First-principles data

Br6 Cs1 Rb1 Te1 (space group F-43m) | GGA-PBE | average volume per atom 39.1 Å³/atom
zinc-blende CdSe (space group F-43m) | PBE+D3 | average volume per atom 28.4 Å³/atom; vs experiment: CdSe (P63mc): volume = 28.05 Å³/atom (diffraction)
Ag2 Au3 In3 Pd4 (space group Imm2) | GGA-PBE | average volume per atom 17.7 Å³/atom
ordered Hg0.5Zn0.5Te (space group R3m) | GGA-PBE | average volume per atom 33.1 Å³/atom
Cr6 Ge1 Hg1 (space group Pm-3) | GGA-PBEsol | average volume per atom 12.5 Å³/atom
Hf1 In2 O7 Si1 (space group Cm) | vdW-DF2 | average volume per atom 14.7 Å³/atom
NiSi (nickel monosilicide) (space group Pmmn) | SevenNet-0 (machine-learned potential) (remark: doubtful: it relaxed to a cell whose proportions differ from the given one's by over 8%) | average volume per atom 11.7 Å³/atom; vs experiment: NiSi (Pnma): volume = 12.15 Å³/atom (diffraction)
In2AlGaO6 (space group Pm) | MACE-MPA-0 (machine-learned potential) | average volume per atom 11.6 Å³/atom